[DFT-PBE] monoclinic ordered In0.75Al0.25P [Cm], (0 1 0) surface, d_slab = 4.1 Å: theoretical lowest direct band-gap energy E_dir = 2.017 eV; vs observed: In0.75Al0.25P (alloy, P63mc): band gap = 2.05 eV (nanostructure, 300 K, cathodoluminescence)
[RPBE] rutile MoO2 [P42/mnm], (001) surface, 4.7 Å film (remark: doubtful: it includes the strain energy of another functional's geometry): surface energy per unit area = 1.19 J/m²